Computed values

Compound, Space group, Case, Functional, Theoretical band gap Eg [eV], expt.
wolframite-type gallium tantalate, -, -, DFT (LDA), 3.4, "band gap 4.61 eV (powder, diffuse reflectance)"
Cd4SnTe5, "Imm2, no. 44", -, hybrid DFT (HSE06), 1.6, -
RuGe2, C2/m, +0.5% uniaxial strain along [100], BLYP, 0.0, -
Ge3PbSiSn7, "P3m1, no. 156", -, HSE12, 0.0, -
O4TeZn, "P2/c, no. 13", -, hybrid DFT (HSE06), 2.9, -
GaRh3, "I4/mmm, no. 139", -, DFT (LDA), 0.0, -
HgNa2S3SeSi, "Cm, no. 8", at the lattice parameters of Ag2HgSiS3Se, DFT (r2SCAN), 1.5, -
LaO2TeY, "I4mm, no. 107", -, hybrid DFT (HSE06), 2.3, -
B3GaN2P2, "Imm2, no. 44", -, GFN1-xTB (tight binding), 0.6, -
21R-silicon carbide, -, -, optB88-vdW, 2.0, "band gap 2.85 eV (21R, 4 K)"
wolframite-type ScTaO4, P2/c, +2% uniaxial strain along [100], hybrid DFT (HSE06), 5.7, -
C2La4SiSnY2, "I4/mmm, no. 139", -, HISS, 0.0, -
Al3As2GaP2, "Cmm2, no. 35", -, HSE12, 2.2, -
AlAu3Zn2, "Cmmm, no. 65", at 5 GPa, r2SCAN+SOC, 0.0, -
BeGe2MgP4, "I-4, no. 82", at the lattice parameters of MgBeSi2P4, MS1, 1.7, -
AlHfPd2Sr, "I-4m2, no. 119", -, hybrid DFT (HSE06), 0.0, -
CoNi3Ga4Ge4, I-42m, -2.4% uniaxial strain along [110], hybrid DFT (HSE06), 0.0, -
AgO2Sr, "C2/m, no. 12", -, hybrid DFT (HSE06), 1.6, -
zirconium disilicide (ZrSi2), "I4/mmm, no. 139", -, HSE12s, 0.0, "ZrSi2 (Cmcm): band gap 0 eV (metallic, no gap)"
Cd2Zn2SSe3, P3m1, -, WC, 0.7, -
TeZr2, "P-3m1, no. 164", -, hybrid DFT (HSE06), 0.0, -
SrY2F8, C2/m, -0.5% uniaxial strain along [001], rev-vdW-DF2, 7.0, -
Ca3CdO4, Pmmm, -, DFT-PBEsol, 2.2, -
BrS, "Aea2, no. 41", at 2 GPa, HISS+SOC, 3.4, -